crystal	space group	system	method	remark	result	lab value
manganese aluminium boride MAB phase	-	+2% biaxial strain in the (001) plane	DFT (PBEsol)	-	density of states N(E) averaged over approximately EF ± 0.2 eV 0.558 states/eV per atom; degree of spin polarisation around EF 15.32 %; highest spin magnetic moment among all atomic sites 0.444 μB; energy difference ΔE with respect to the unstrained lattice 11.62 meV per atom; average in-plane normal stress (+ tensile, − compressive) 9.988 GPa	unstrained Mn2AlB2 (Cmmm): ordered moment 0.71 μB (for Mn, 1.6 K, neutron powder diffraction)
A15 IrV3	-	+2.4% biaxial strain in the (111) plane	r2SCAN+D3(BJ)	-	density of states N(E) averaged over approximately EF ± 0.2 eV 0.545 states/eV per atom; energy difference ΔE with respect to the unstrained lattice 19.72 meV per atom; average in-plane normal stress (+ tensile, − compressive) 9.615 GPa	-
TaW7	P4/mmm	-	r2SCAN meta-GGA	doubtful	density of states N(E) averaged over approximately EF ± 0.2 eV 0.339 states/eV per atom	-
Co2LaB2	I4/mmm	-	DFT (PBEsol)	-	density of states N(E) averaged over approximately EF ± 0.2 eV 0.439 states/eV per atom; isotropically averaged Drude plasma energy 3.922 eV; ωp (basal plane) 3.582 eV; unscreened plasma frequency along c 4.526 eV; (ρλ)_avg over directions 13.76 10⁻¹⁶ Ω m²; in-plane ρ0 × λ (⊥ c) 15.97 10⁻¹⁶ Ω m²	-
Cu4PtLa	F-43m	-	r2SCAN meta-GGA	-	density of states N(E) averaged over approximately EF ± 0.2 eV 0.531 states/eV per atom; isotropically averaged Drude plasma energy 4.197 eV; (ρλ)_avg over directions 12.61 10⁻¹⁶ Ω m²	-
Ti3HfCN3	Pm-3m	-	r2SCAN+rVV10	-	density of states N(E) averaged over approximately EF ± 0.2 eV 0.344 states/eV per atom	-
AgTi2	I4/mmm	-1% uniaxial strain along [001]	r2SCAN meta-GGA	-	density of states N(E) averaged over approximately EF ± 0.2 eV 0.546 states/eV per atom; ⟨vF⟩ 3.863 10⁵ m/s; energy difference ΔE with respect to the unstrained lattice 0.104 meV per atom; longitudinal stress in uniaxial tension (+) or compression (−) -0.551 GPa	-
ordered Ta0.5Nb0.5Sb	Pmm2	-	DFT (PBEsol)	-	density of states N(E) averaged over approximately EF ± 0.2 eV 0.241 states/eV per atom; GH 64.93 GPa; VRH Young's modulus 169.3 GPa; Poisson's ratio (Voigt–Reuss–Hill average) 0.304; aggregate compressional wave velocity VP 4.711 km/s; polycrystalline transverse sound velocity 2.500 km/s	-
Sn2InCuBa	Imm2	on the lattice of BaPtInSn2	r2SCAN meta-GGA	-	density of states N(E) averaged over approximately EF ± 0.2 eV 0.284 states/eV per atom; isotropically averaged Drude plasma energy 3.943 eV; (ρλ)_avg over directions 24.78 10⁻¹⁶ Ω m²	-
IrV5	Cmmm	-	HSE03+SOC	-	density of states N(E) averaged over approximately EF ± 0.2 eV 0.536 states/eV per atom	-
half-Heusler CoMnTe	-	-	r2SCAN meta-GGA	-	density of states N(E) averaged over approximately EF ± 0.2 eV 0.423 states/eV per atom; ⟨vF⟩ 4.702 10⁵ m/s; degree of spin polarisation around EF 97.36 %; highest spin magnetic moment among all atomic sites 3.853 μB	-
WSeTe	C2/m	-1% biaxial strain in the (100) plane	rVV10	-	density of states N(E) averaged over approximately EF ± 0.2 eV 0.270 states/eV per atom; energy difference ΔE with respect to the unstrained lattice 2.815 meV per atom; average in-plane normal stress (+ tensile, − compressive) -1.761 GPa	-